DFT results

## WMoN₂ [#156]
GGA-PBE results
remark: doubtful
Fermi-surface average of v_F: 3.700 10⁵ m/s

## Hf₃C₂N [#71]
GGA-PBE results
E_f: -1.33 eV/atom

## SnSi3 [P3m1], (11-20) surface, 4.0 Å film, hydrogen-capped
HSEsol results
calculated min. direct gap: 3.743 eV

## Ti₂NCl(112̄0) surface [#187], film 6.0 angstroms in thickness
PET-OMAD-S (machine-learned potential) results
γ_surf: 1.17 J m⁻²

## germanium monosulfide [#160]
rVV10 results
G_VRH: 24.32 GPa
isotropic Young's modulus in the Voigt–Reuss–Hill (VRH) scheme: 60.96 GPa
elastic stiffness constant C11: 97.75 GPa
elastic stiffness constant C12: 31.93 GPa
elastic stiffness constant C13: 28.09 GPa
elastic stiffness constant C33: 39.48 GPa

## Sb₄Se₃Te₃ [#6], isolated sheet, 2 layers thick
MACE-MPA-0+D3(BJ) (machine-learned potential) results
cleaving energy: 0.53 J m⁻²

## GaVGe2 [P3m1], (11-20) surface, 8.2 Å film
GGA-PBEsol results
E_vac − E_F: 4.49 eV

## SnSi₄C₅ [#160], neutral Si_C (site 2 of 5), 40-atom simulation cell, with respect to the elemental phases
GGA-PBE results
remark: doubtful: it includes the strain energy of another functional's geometry
energy of formation: 4.55 eV

## CuAu-ordered Ga2PAs [P-4m2]
HSE results
calculated band gap: 1.71 eV
observed: Ga2PAs (alloy, F-43m): band gap = 2.0 eV (300 K)

## Sn4Ge8Se3STe8 [P3m1]
PET-MAD-S 1.6 (machine-learned potential) results
compression modulus: 28 GPa

## Cd₂SSe [#115]
GGA-PBE results
a: 4.290 Å
unit-cell parameter c: 6.070 Å
density: 4.992 g/cm³
nearest-neighbor distance averaged over all atoms: 2.607 Å
average bond length from Cd to its 4 closest atoms: 2.628 Å

## CrTiHfN3 [Imm2], (010) surface, 8.6 Å film
r2SCAN+rVV10 results
DOS near E_F (about ±0.2 eV): 0.224 states/eV per atom
spin polarisation near the Fermi level: -48.23 %
maximum atom-resolved spin moment: 3.390 Bohr magnetons

## trigonal tellurium(0001) surface [#152], film 11.9 angstroms in thickness
HSEsol results
remark: doubtful
calculated min. direct gap: 0.832 eV
observed: bulk Te (P3121): band gap = 0.34 eV (crystalline Te)

## Zr₂CN(101̄0) surface [#166], film 4.7 angstroms in thickness
GGA-PBE results
DOS near E_F (about ±0.2 eV): 0.557 states/eV per atom

## ZrCuInBi [#129]
MACE-MPA-0 (machine-learned potential) results
E_f: -0.10 eV/atom

## Sc3AlN4 [Pmmm], neutral Al vacancy, under +0.75% of biaxial strain in the (100) plane ({110} on the underlying cubic axes), 32-atom cell
GGA-PBEsol results
average outward movement of the atoms coordinating the defect site: 0.183 Å
largest displacement of a host atom: 0.258 Å

## anti-CdI2-type dititanium oxide, W_Ti, x_W = 5.56%
GGA-PBE results
DOS near E_F (about ±0.4 eV): 0.457 states/eV per atom

## rocksalt indium nitride(001) surface [#225], film 9.3 angstroms in thickness
r²SCAN results
γ_surf: 0.99 J m⁻²

## HfZrSe₄(112̄0) surface [#166], film 9.9 angstroms in thickness
r²SCAN results
nearest-neighbor distance averaged over all atoms: 2.619 Å
separation of the film's two opposite outermost atomic planes: 9.278 Å
minimum distance between any two atoms: 2.609 Å

## sulfur(001) surface [#221], film 10.2 angstroms in thickness
MACE-MPA-0 (machine-learned potential) results
remark: doubtful: the cells may differ in a second way, such as a distortion that only some of them made, so their differences needn't come from the stated change
γ_surf: -0.30 J m⁻²

## CuBS2 [I-42d]
PET-MAD-S 1.6 (machine-learned potential) results
mean atomic volume: 14.1 Å3/atom

## Al₆As₅Sb [#156], Sn_As (site 2 of 5), substitution level 1/20
GGA-PBE results
remark: doubtful: the moment doesn't fit the electron count, so bands are partly filled on this k-mesh
total spin magnetic moment of the cell: 0.556 Bohr magnetons
maximum atom-resolved spin moment: 0.098 Bohr magnetons

## zirconium trisulfide [#11]
LDA results
calculated band gap: 0.88 eV
observed: optical gap = 2.2 eV (ZrSe3 type, optical absorption)

## CaZnF₄(001) surface [#88], film 8.4 angstroms in thickness
GGA-PBE results
EA: 3.31 eV